At the optB88-vdW level, α-NiMoO4 (space group C2/m) shows a magnetization M of 0.3 μB per atom.
At the M06-SX level, TlVF8 (space group Amm2) (+2% uniaxial strain along [001]) shows a calculated E$_{g}$ of 3.8 eV.
At the HSE06 level, tetragonal Al1 Ba3 F1 O4 (space group I4/mcm, No. 140) shows a calculated E$_{g}$ of 5.5 eV.
According to HSE06, RuZn4Cd2 (space group I4/mmm) has a V/N of 17 Å³/atom.
According to r2SCAN+rVV10, tetragonal CHN (space group I4mm) (at 4 GPa) has an electron effective mass m* of 1.05 mₑ.
At the vdW-DF-cx level, PtNi2CuRu4 (space group P4mm) (remark: doubtful: it includes the strain energy of another functional's geometry) shows a formation energy per atom of 0.2 eV per atom.
According to MACE-MPA-0 (machine-learned potential), HfZr4CN4 (space group R3m) (+1% uniaxial strain along [1-100]) has a V/N of 12 Å³/atom.
At the PBEsol level, rhombohedral Mg2 O6 Sc1 W1 (space group R3, No. 146) (R3 order with 75% unlike pairs) shows a DOS within ~0.4 eV of E$_{F}$ of 0.539 states/eV per atom and a relative energy vs. the R3 ordering with 100% heteroatomic pairs of 4.970 meV per atom.
According to HSE06@PBE, rhombohedral Ba$_{2}$BiTaO$_{6}$ has a calculated E$_{g}$ of 3.7 eV. As measured, Ba2BiTaO6 (R-3) has a band gap of 3.2 eV (film, 40 nm, optical absorption).
At the PBEsol level, Rh4Ni2In2BC (space group I4/mmm) shows a DOS within ~0.2 eV of E$_{F}$ of 0.465 states/eV per atom.
At the HSE06+D3 level, monoclinic C$_{3}$H$_{9}$ClGe (space group P2$_{1}$/m, No. 11) shows a calculated direct band gap of 6.817 eV.
According to PET-OMat-S (machine-learned potential), hexagonal Bi2 Ti3 V1 Zr3 (space group P$\bar{6}$2m, No. 189) has a C$_{44}$ of 63.91 GPa, a ν$_{VRH}$ of 0.317, a longitudinal sound speed in the polycrystalline material of 4.311 km s⁻¹, an aggregate shear-wave velocity V$_{S}$ of 2.234 km s⁻¹ and a Debye temperature (elastic) of 269.4 K.
At the TM level, orthorhombic Bi1 Cd1 In1 (space group Pnma, No. 62) (remark: doubtful) shows a DOS within ~0.4 eV of E$_{F}$ of 0.446 states/eV per atom.
At the optB88-vdW level, rhombohedral ordered Cd$_{0.5}$Zn$_{0.5}$Te (space group R3m, No. 160) (-1% biaxial strain in the (0001) plane) (remark: without LO-TO splitting) shows a highest phonon wavenumber at q = 0 (without LO–TO splitting) of 172 cm-1.
According to GFN1-xTB (tight binding), WPtS4 (space group P-3m1) (remark: doubtful: it relaxed to a cell whose proportions differ from the given one's by over 8%) has a DOS within ~0.2 eV of E$_{F}$ of 0.273 states/eV per atom.
According to SevenNet-0+D3(BJ) (machine-learned potential), cubic Hf1 Na1 Nb1 O6 Sr1 (space group F$\bar{4}$3m, No. 216) (+2% biaxial strain in the (001) plane) has a V/N of 14 Å³/atom.